| compound | symmetry | case | method | volume per atom [Å^3/atom] | observed |
|---|---|---|---|---|---|
| intermetallic HgAg3 | Pm-3m | - | PET-OMAD-S (machine-learned potential) | 17.5 | - |
| dinickel germanide | P6_3/mmc | - | DFT-PBE | 12.0 | - |
| HfTiN (hafnium titanium nitride) | Cmmm | under biaxial strain of -1% in the (100) plane | PET-MAD-S 1.6 (machine-learned potential) | 13.6 | - |
| Sc4O3S3 | P2/m | - | DFT (r2SCAN) | 15.7 | - |
| intermetallic MgScAgTl | F-43m | - | DFT (LDA) | 19.2 | - |
| WC-type NbN | P-6m2 | +2.25% biaxial strain in the (0001) plane | DFT-PBEsol | 11.0 | unstrained NbN (P-6m2): volume = 10.44 Å³/atom (diffraction) |
| tetragonal potassium niobate | - | under biaxial strain of -2.4% in the (001) plane | DFT-PBE | 15.1 | unstrained KNbO3 (P4mm): volume = 12.98 Å³/atom (diffraction) |
| IrO2 | P42/mnm | - | DFT-PBEsol | 10.5 | volume = 10.68 Å³/atom (diffraction) |
| PbSiGe2 | P-4m2 | - | PET-OMAD-S (machine-learned potential) | 25.9 | - |
| Bh-ordered PtCo | - | pressure: 8 GPa | DFT-PBEsol | 12.7 | PtCo (P4/mmm) at ambient pressure: volume = 13.34 Å³/atom (diffraction) |
| InSbTe3 | R3m | - | DFT (LDA) | 30.4 | - |
| MgZn2O3 (magnesium zinc oxide) | P3m1 | under biaxial strain of +1.5% in the (0001) plane | PBE+D3(BJ) | 12.2 | - |
| ordered InP0.5Sb0.5 | P-4m2 | - | DFT-PBE | 30.9 | - |
| L12 AgCu3 | Pm-3m | under biaxial strain of +2% in the (001) plane | EAM (force field) | 13.4 | - |
| Sb4SeTe5 | P1 | +3% biaxial strain in the (100) plane | PET-OMat-S+D3(BJ) (machine-learned potential) | 32.1 | - |
| CrPtS4 | P2/m | - | rVV10 | 18.4 | - |